* monoclinic LaRuRhH2 (C2/c): r2SCAN volume per atom 12.9 Å³ per atom
* triclinic Gd16CoSi7O40 (P1): r2SCAN bulk elastic modulus 137 GPa
* monoclinic La2HfRuO6 (1 1 -2) surface (P21/c): r2SCAN E_surf 1.41 J/m2
* hexagonal Tc3Ge (P63/mmc): r2SCAN volume per atom 14.2 Å³ per atom
* rhombohedral Cs3Ga13As10 (R-3): PBEsol calculated bandgap energy 0.00 eV
* TiWMn2 (Fm-3m): r2SCAN shear modulus μ 134 GPa, modulus of elasticity 343 GPa
* monoclinic KLiMnAs2O6 (P21), neutral V_O: r2SCAN+U total magnetic moment change ΔM upon vacancy formation 0.00 μ_B
* AgCuZnGeS4 (I-4): HSE06 calculated minimum vertical gap between the valence and conduction bands 2.08 eV, calculated Eg^SOC 2.07 eV, density 4.48 g/cm³, decomposition energy (negative if stable) 1 meV atom⁻¹
* orthorhombic LiF (Pnma): r2SCAN volume per atom 8.8 Å³ per atom; vs experimental value: LiF (Fm-3m): volume 8.17 Å³/atom (diffraction)
* trigonal SrO2 (P3121): r2SCAN net spin moment 0.00 Bohr magnetons per atom
* hexagonal CsTa3Si6N12 (P-62m), compare: mixture: RPBE against the same mixture relaxed again RPBE formation energy with respect to the mixture of competing phases 28 meV atom⁻¹
* monoclinic ZrGe7O16 (C2): PBEsol density 3.63 g/cm³, decomposition energy (negative if stable) 134 meV atom⁻¹
* rhombohedral LaYO2F2 (R3m): r2SCAN+U ΔSCF, scaled to measurement estimated position of the lowest-energy 4f–5d absorption of trivalent cerium 3.46 eV
* tetragonal Y5Os4Ge10 (P4/mbm): r2SCAN shear modulus μ 54 GPa, modulus of elasticity 141 GPa
* trigonal CaBe2As2 (P-3m1): r2SCAN+rVV10 formation energy per atom -0.77 eV per atom
* monoclinic ErScNi (Pm): BEEF-vdW volume per atom 20.9 Å³ per atom
* monoclinic Sr2TaN3 (C2/c): r2SCAN+rVV10 net spin moment 0.00 Bohr magnetons per atom
* rhombohedral InAlO3 (R32): r2SCAN net spin moment 0.00 Bohr magnetons per atom
* A-Nd2O3: G0W0 from r2SCAN (remark: 4f levels left out) calculated Eg (G0W0) 5.79 eV; vs experimental value: band gap 4.6 eV
* tetragonal ordered Zr2Ge0.5Si0.5 (P4/mcc), dilute solid solution of copper: r2SCAN ΔH_sol(Cu) -0.13 eV, solution energy of Cu at the solubility limit 0.25 eV, change in supercell volume due to one Cu atom -2.2 Å³, change in heat of solution ΔH_sol on going from the elemental reference to saturation 0.38 eV
* cubic RbBa7Zr8O24 (Pm-3m), neutral V_O, O-rich conditions: r2SCAN formation energy E_f 0.39 eV
* tetragonal Y2CO (I41/amd): r2SCAN net spin moment 0.00 Bohr magnetons per atom
* orthorhombic Mo2Co2BeSi (Cmcm): r2SCAN maximum local magnetic moment 0.97 μ_B, net magnetization 0.33 T, spin polarization ratio at the Fermi energy (absolute value) 29 %, lowest energy among non-FM spin configurations, referenced to FM 16 meV per magnetic atom
* trigonal NiPd2Te2 (10-11) surface (P321), without spin polarization: r2SCAN E_surf 0.54 J/m2